DFT results

Bi3MnNbO9 in P21, monoclinic by PBE+U → largest local spin magnetic moment μ_spin 3.080 μ_B
copper(II) fluoride (CuF2), 2D form by MS2 → largest local spin magnetic moment μ_spin 0.782 μ_B
chromium(II) iodide (CrI2) in P21, monoclinic, +4.5% (010) biaxial strain by hybrid DFT (HSE06) → largest local spin magnetic moment μ_spin 3.834 μ_B [experiment: unstrained CrI2 (Cmc21): ordered moment = 2.95 μB (for Cr, 8 K, time-of-flight neutron powder diffraction)]
Li3Fe2F7 in C2/c, monoclinic by PBE+U → largest local spin magnetic moment μ_spin 3.780 μ_B
monoclinic Gd2O3 in C2/m by DFT-PBE → largest local spin magnetic moment μ_spin 6.887 μ_B
InCrO3 in R3c by hybrid DFT (HSE06) → largest local spin magnetic moment μ_spin 2.893 μ_B [experiment: InCrO3 (Pnma): ordered moment = 2.5 μB (for Cr, 1.5 K, neutron powder diffraction)]
BaHgFeAs2 in F222, orthorhombic by DFT-PBEsol → largest local spin magnetic moment μ_spin 2.813 μ_B
CdV2P2O10 in Fdd2, orthorhombic by PBE+U → largest local spin magnetic moment μ_spin 1.080 μ_B
HgMnS2 in Cm, monoclinic, -2.4% (001) biaxial strain by RPBE → largest local spin magnetic moment μ_spin 4.406 μ_B
RbMg3MnF9 in P-6c2, hexagonal by PBE+U → largest local spin magnetic moment μ_spin 4.690 μ_B
MgCoO2 in Pmc21, orthorhombic, -2.25% (001) biaxial strain by DFT-PBEsol → largest local spin magnetic moment μ_spin 2.250 μ_B, strain energy per atom 6.874 meV atom⁻¹, average in-plane stress (σ_xx + σ_yy)/2 (tensile > 0) -4.146 GPa
Bi2FeAlO6 in Pmm2 by rev-vdW-DF2 (remark: not the ground state) → largest local spin magnetic moment μ_spin 3.898 μ_B
As2CoAlO6 in Pmm2, orthorhombic by rev-vdW-DF2 → largest local spin magnetic moment μ_spin 2.760 μ_B
W2CrS6O3 in Cmmm, orthorhombic by DFT-PBEsol (remark: doubtful) → largest local spin magnetic moment μ_spin 2.469 μ_B
Cs2Rb6VO6 in P63cm, hexagonal by PBE+U → largest local spin magnetic moment μ_spin 0.000 μ_B
Cu2MgMn3O8 in R-3m by DFT-PBE → largest local spin magnetic moment μ_spin 2.539 μ_B
Sb2FeGaO6 in R3, rhombohedral, -1.5% (0001) biaxial strain by DFT-PBE → largest local spin magnetic moment μ_spin 3.933 μ_B, strain energy per atom 4.738 meV atom⁻¹, average in-plane stress (σ_xx + σ_yy)/2 (tensile > 0) -3.661 GPa
manganese carbonate (MnCO3) in R-3c, rhombohedral, constrained to the ZnCO3 lattice by DFT-PBEsol → largest local spin magnetic moment μ_spin 4.077 μ_B [experiment: unstrained MnCO3 (calcite, R-3c): ordered moment = 5 μB (for Mn)]
CsKMn2F6 in P4/mmm, tetragonal by PBE+U → largest local spin magnetic moment μ_spin 4.660 μ_B
BaPbRu2O6 in I-42m, tetragonal by hybrid DFT (HSE06) → largest local spin magnetic moment μ_spin 1.361 μ_B
VBr3, sheet, +0.5% biaxial strain in its plane by PBE+U → largest local spin magnetic moment μ_spin 2.134 μ_B
Cs2VGe3O9 in P63/m, hexagonal by DFT (r2SCAN) → largest local spin magnetic moment μ_spin 0.980 μ_B
HfVO4 in Pc, monoclinic, -3% (001) biaxial strain by hybrid DFT (HSE06) → largest local spin magnetic moment μ_spin 0.992 μ_B
La2TiGaO6 in P4/mmm, tetragonal, P = 20 GPa by DFT-PBEsol → largest local spin magnetic moment μ_spin 0.269 μ_B
Cr8Co4P11As in Pm, monoclinic by DFT-PBE → largest local spin magnetic moment μ_spin 1.460 μ_B
MnSbO4 in C2221, orthorhombic by PBE+U → largest local spin magnetic moment μ_spin 3.930 μ_B
Cs2AuMnCl6 in P-3m1, trigonal by HSEsol → largest local spin magnetic moment μ_spin 4.480 μ_B
Cr2Re2O9 in Fdd2 by PBE+U → largest local spin magnetic moment μ_spin 2.920 μ_B
AgFeMn2O6 in R3, rhombohedral by DFT (r2SCAN) → largest local spin magnetic moment μ_spin 3.701 μ_B
manganese(III) metaphosphate (MnP3O9) in Cc, monoclinic by PBE+U → largest local spin magnetic moment μ_spin 3.870 μ_B
Sc4MnSi3 in I4/mcm, tetragonal by DFT-PBE → largest local spin magnetic moment μ_spin 2.320 μ_B
chromium nitride (CrN) in I4/mmm, tetragonal by DFT-PBE → largest local spin magnetic moment μ_spin 2.256 μ_B [experiment: CrN (orthorhombic antiferromagnetic, Pnma): ordered moment = 2.36 μB (for Cr, neutron diffraction)]